compound  space group  system  observed  method  remark  result
Cd3HgSe4  Pm-3m  -  -  PBEsol  -  volume 22.4 Å³/atom
ScTe  P63/mmc  at 1.5 GPa  ScTe (P63/mmc) at ambient pressure: volume 24.71 Å³/atom (293 K, diffraction)  r2SCAN  -  volume 24.9 Å³/atom
C54 titanium disilicide  Fddd  -  -  r2SCAN  -  electron-phonon coupling constant λ 0.298; electrons' mean free path at 300 K 12.11 nm
orthorhombic AlGaN$_{2}$  Pmc2$_{1}$  -  -  vdW-DF3-opt2  -  theoretical smallest direct gap 2.892 eV
rhombohedral NaAgYInI$_{6}$  R3  +2% biaxial strain in the (0001) plane, other dimensions held  -  PET-MAD-S 1.6 (machine-learned potential)  -  energy relative to the unstrained cell 3.648 meV/atom; mean in-plane stress, positive in tension 0.700 GPa
tetragonal YAu$_{2}$Mg$_{2}$  I4/mmm  -  -  r²SCAN+SOC  -  formation energy -0.70 eV/atom
SiCl3  R-3  at 8 GPa  -  LDA  without LO-TO splitting  highest zone-center phonon 665 cm-1
orthorhombic Nb$_{4}$AsP$_{3}$  Pmm2  -  -  PET-MAD-S 1.6 (machine-learned potential)  -  volume 16.4 Å³/atom
trigonal Sc$_{3}$YAl$_{2}$N$_{6}$  P$\bar{3}$m1  -  -  r2SCAN  -  hole mass (harmonic mean over directions) 0.445 m_e
cubic zinc monoxide  F$\bar{4}$3m  -0.8% biaxial strain in the (110) plane  -  Tersoff (force field)  -  energy relative to the unstrained cell 0.717 meV/atom; mean in-plane stress, positive in tension -0.972 GPa
tetragonal MgHgZn$_{2}$Te$_{4}$  P$\bar{4}$m2  -  -  PBEsol  -  electron effective mass 0.07 m_e
monoclinic Ag$_{2}$SiSe$_{3}$  P2$_{1}$/c  -  -  HSE06  -  lattice constant a 6.946 Å; lattice constant b 7.004 Å; lattice constant c 13.95 Å; density 5.334 g/cm³; mean distance to the nearest neighbour 2.402 Å; β of the conventional cell 118.1 °